Al₈CO₄N₄ [P3] | r2SCAN | volume 11.1 Å³ per atom
laitakarite (Bi₄Se₃) | r2SCAN+rVV10 | volume 30.6 Å³ per atom [experiment: volume 30.08 Å³/atom (diffraction)]
ordered PtGe₀.₅Si₀.₅ [P2₁/m] | PBEsol | volume 15.6 Å³ per atom
ScHf₄TaO₁₂ [P2₁2₁2] | HSE06 | volume 12.1 Å³ per atom